Calculated properties

[DFT (PBEsol)] barium iron tantalate (Ba2FeTaO6) (space group P4/mmm) (remark: not the ground state): lattice constant a = 3.977 Å, lattice constant c = 8.279 Å
[r2SCAN meta-GGA] GaB5P6 (space group P1), substitutional mercury impurity at the boron site (site 3 of 5), 1-in-10 replacement: lattice constant a = 3.307 Å, lattice constant b = 5.564 Å, lattice constant c = 9.136 Å, mean distance from the doped site to its 4 nearest neighbours = 2.398 Å, change in volume per atom = 6.410 %
[DFT (PBEsol)] ZrVSe4 (space group P21): lattice constant a = 5.563 Å, lattice constant b = 6.538 Å, lattice constant c = 6.559 Å
[HSE06 hybrid DFT] NaC2O2 (space group P21/c): lattice constant a = 3.519 Å, lattice constant b = 6.868 Å, lattice constant c = 10.41 Å, β of the conventional cell = 92.28 °; vs experiment: a = 3.493, b = 6.815, c = 10.352 Å (295 K, X-ray powder diffraction, on the paper's own axes)